DFT results

1. Mg5Cu3 (space group Cmmm): HISS theoretical band gap 0.00 eV
2. LiAgGa2S4 (space group I-42m), +1.2% biaxial strain in the (001) plane: HISS theoretical band gap 3.08 eV
3. AlAs$_{4}$In$_{4}$P (space group Imm2), at p = 3 GPa: r2SCAN+rVV10 theoretical band gap 0.94 eV
4. C$_{2}$SiTi (space group R3m), at p = 1.5 GPa: r2SCANh theoretical band gap 2.11 eV
5. CdPt$_{3}$ (space group Pm$\bar{3}$m), in the Pt$_{3}$Ag lattice: r2SCAN+SOC theoretical band gap 0.00 eV
6. Be3N2 (space group P63/mmc): LC-ωPBE theoretical band gap 9.84 eV; vs expt.: Be3N2 (Ia-3): band gap = 3.8 eV (film, ellipsometry)
7. Au$_{2}$BeS$_{4}$Sn (space group I$\bar{4}$): B1WC theoretical band gap 0.91 eV
8. Mg3Cd3S4Te2 (space group P3m1): DFT-r2SCAN theoretical band gap 0.95 eV
9. Ge7C (space group Amm2), +1.6% biaxial strain in the (001) plane: HSE12 theoretical band gap 0.00 eV
10. LiH3S2 (space group C2/m): r2SCAN-L theoretical band gap 4.20 eV
11. BrCsF$_{2}$ (space group C2/m): DFT-r2SCAN theoretical band gap 3.70 eV
12. platinum diphosphide (space group C2/c): DFT (LDA) (remark: doubtful: the gap is so narrow that the bands may be crossed or inverted) theoretical band gap 0.02 eV